DFT results

| Crystal | Space group | System | Theory | Result | experiment |
|---|---|---|---|---|---|
| SrPbTi2O6 | P4/mmm | - | PBE | a 3.951 Å; c 7.910 Å; crystal density 6.541 g cm⁻³; average nearest-neighbor distance 2.134 Å; min. Pb–1NN distance 2.794 Å; largest Pb–ligand distance in the first coordination shell 2.825 Å | - |
| CuAu-ordered GaAs0.5P0.5 | - | - | PBE | a 3.977 Å; c 5.624 Å; crystal density 4.580 g cm⁻³; average nearest-neighbor distance 2.421 Å; min. As–1NN distance 2.466 Å; largest As–ligand distance in the first coordination shell 2.466 Å | - |
| Cs2SrV4O12 | P4/mmm | -3% uniaxial strain along [001] | r²SCAN | a 7.992 Å; c 5.460 Å; crystal density 3.567 g cm⁻³; average nearest-neighbor distance 1.892 Å; min. Sr–1NN distance 2.601 Å; largest Sr–ligand distance in the first coordination shell 2.601 Å | unstrained Cs2SrV4O12 (P4/mmm): a = 7.918, c = 5.578 Å (diffraction) |
| HfNi2Si2 | I4/mmm, No. 139 | - | PBE | a 3.753 Å; c 9.688 Å; crystal density 8.570 g cm⁻³; average nearest-neighbor distance 2.391 Å; min. Ni–1NN distance 2.266 Å; largest Ni–ligand distance in the first coordination shell 2.266 Å | - |